Simulation summary

[DD-r²SCANH] kesterite-type Cu2GeS4Zn: computed widest gap near the Fermi level = 1.997 eV, computed gap between filled and empty levels = 1.997 eV; vs measured: band gap = 2.25 eV (single crystal, spectroscopic ellipsometry at room temperature)
[r²SCAN] (10-11)-oriented Ag2BaGa2Mg2 surface (R-3m, no. 166), 3.9 Å thick film: surface energy = 0.87 J/m2
[GGA-PBEsol] ScAlO3, (010) film, about 8 Å thick (on the ordered crystal's own axes), with In for the outermost Sc: electron affinity = 4.11 eV
[GGA-PBEsol] C2N3Ti2W3 (P3m1, no. 156), neutral N-site vacancy (site 3 of 3), 40-site supercell (remark: doubtful: the average over energy may be far from the value at the Fermi level itself, and can even change the other way): density of states within about 0.4 eV of the Fermi level = 0.458 states/eV per atom